Simulation summary

SiGe4C in P3m1, at 1.5 GPa by r2SCAN -> (V − V0)/V0 -1.585 %
In2GaAlSbAs3 in P1, No. 1 by LDA (remark: doubtful: the gap is so narrow that the bands may be crossed or inverted) -> calculated band-gap energy 0.0 eV
Sc3CoRuNi in I4/mmm, No. 139 by r2SCAN -> ρ 6.268 g/cm3, avg. NN distance rNN 2.712 Å, lattice parameter along the a axis 4.472 Å, lattice parameter c 18.73 Å, average nearest-neighbor distance around Ru (CN = 14) 2.909 Å, average nearest-neighbor distance around Co (CN = 14) 2.908 Å
SiAsS in P-1, No. 2, +2.4% uniaxial deformation along [100] by rVV10 -> mean atomic volume 24 Å³/atom
ScIn2N3 in P3m1, No. 156 by PBEsol -> bulk modulus 139 GPa
silicon(IV) oxide in C2, No. 5 by r2SCAN (remark: without LO-TO splitting) -> ω_max(Γ) 1206 cm^-1 [experiment: SiO2 (rutile (stishovite), P42/mnm): highest zone-centre phonon 967 cm⁻¹ (Raman scattering)]
MnS in Cmc21 by HSE06 -> mean atomic volume 22 Å³/atom [experiment: MnS (F-43m): volume 21.95 Å³/atom (diffraction)]
Sr2AuO2Br in R-3m, No. 166 by BLYP (remark: without LO-TO splitting) -> ω_max(Γ) 540 cm^-1
In2Al2P3As in P-4m2, No. 115, +3% uniaxial deformation along [110] by HSE06 -> calculated minimum direct band gap 1.797 eV, energy relative to the unstrained structure 5.130 meV atom⁻¹, applied uniaxial stress (σ > 0 for tension) 2.403 GPa
Sr2PtAl in R3m, +2% uniaxial strain along [11-20], other dimensions held by PBEsol (remark: without LO-TO splitting) -> ω_max(Γ) 292 cm^-1
BaSrAg2S2Se in Cm, No. 8, at p = 2 GPa by PBEsol -> mean atomic volume 25 Å³/atom
Ti2Pt2Ni2InAl in P-4m2, No. 115 by r²SCAN+rVV10 -> mean atomic volume 15 Å³/atom
LaBiAl2O6 in R3, No. 146 by HSE06 -> calculated band-gap energy 4.6 eV
CaCuZn2Sn in Fmm2, No. 42 by HSE06 -> calculated band-gap energy 0.0 eV
PbLaZnNbO6 in R3, No. 146 by MGGAC -> calculated band-gap energy 3.4 eV
Cu2HgSnTe4 in I-42m, +1.5% shear strain between [110] and [001] by HSE06 -> calculated band-gap energy 0.4 eV
InGa2Sb3 in C222, No. 21 by r²SCAN+rVV10+SOC (remark: doubtful: it includes the strain energy of another functional's geometry) -> formation energy per atom -0.2 eV atom⁻¹
Ru2AgCu3 in Amm2, No. 38, at p = 6 GPa by PET-OMat-S (machine-learned potential) (remark: without LO-TO splitting) -> ω_max(Γ) 243 cm^-1
InAl2BN4 in P-42m, +1.2% uniaxial strain along [001] by PBEsol -> mean atomic volume 10 Å³/atom
BaMgAg in I4/mmm by PBEsol -> bulk resistivity at room temperature 31 μΩ-cm
CaCoMnGe2 in I-4m2, No. 119, biaxially strained by +1.5% in the (001) plane by r2SCAN -> lowest zone-center optical phonon frequency (negative if imaginary) -320.1 cm^-1
Mg2Sc2MoWO8 in C2/m, No. 12 by r2SCAN (remark: not the ground state; without LO-TO splitting) -> ω_max(Γ) 656 cm^-1
HfZr2TiO8 in Pm, No. 6, biaxially strained by +1% in the (001) plane by r2SCAN -> d_max from O to its first coordination shell 2.159 Å, strain along the (001) plane normal -1.576 %
LiCd2AlSe4 in I-4, No. 82, at p = 8 GPa by r2SCAN -> lowest zone-center optical phonon frequency (negative if imaginary) 32.73 cm^-1, relative permittivity εr (electronic contribution, averaged over directions) 5.539, polarization-averaged long-wavelength refractive index 2.353, Δn (ne − no) -0.043